Computed values

(110) YSc₃InN₅ surface in I4mm, no. 107, film thickness 6.9 Å | DFT (LDA) (remark: doubtful: it includes the strain energy of another functional's geometry) | surface energy 1.24 J/m^2
(001) monoclinic GaAlO₃ surface, film thickness 11.0 Å | SCAN | calculated VBM–CBM gap 2.09 eV; vs experiment: GaAlO3 (alloy, R-3c): band gap 6.45 eV (film, XPS energy-loss onset)
SnGeS₂Se₂ in Pm, no. 6 | PBE+D3(BJ) (remark: doubtful: the gap is so narrow that the bands may be inverted) | electron band mass 0.40 mₑ
YZnPO in R-3m, (11-20) surface, 3.8 Å film | DFT-PBE | ionization potential (IP) 4.51 eV
CsHgF₃ in P4/mmm, no. 123, neutral H in an interstitial position (Hᵢ), biaxial ε_∥ = +2% on (001), 30 atoms/cell | DFT-PBE (remark: doubtful) | maximum local spin moment 0.695 μ_B
(110) alpha-tungsten monoboride surface in I4₁/amd, no. 141, film thickness 5.6 Å | DFT-PBE | surface energy 2.56 J/m^2
rock-salt rubidium fluoride in Fm3̄m, no. 225, neutral Rb monovacancy (VRb), 32-atom host supercell, Rb-rich regime | DFT-PBEsol | energy of formation 5.68 eV
Ni₂SeS in P3m1, no. 156, substitutional Te impurity at the S site (TeS), 1 in every 9 substituted | DFT (r2SCAN) | N(E) within ~0.4 eV of E_F 0.661 states/eV per atom
(100) In₅N₂P₃ surface in Imm2, no. 44, film thickness 7.8 Å | DFT-PBEsol | surface energy 0.71 J/m^2
NbTaS3Se in Pm | PBE+D3(BJ) | ΔH_f -1.08 eV atom⁻¹
Zr₃MoN₄ in P6̄m2, no. 187 | vdW-DF-C09 | N(E) within ~0.4 eV of E_F 0.535 states/eV per atom
TaMoSe₃Te in P3m1, no. 156, neutral Cu in an interstitial position (Cuᵢ), 24-atom host supercell | rev-vdW-DF2 | largest atomic shift in the host crystal 0.296 Å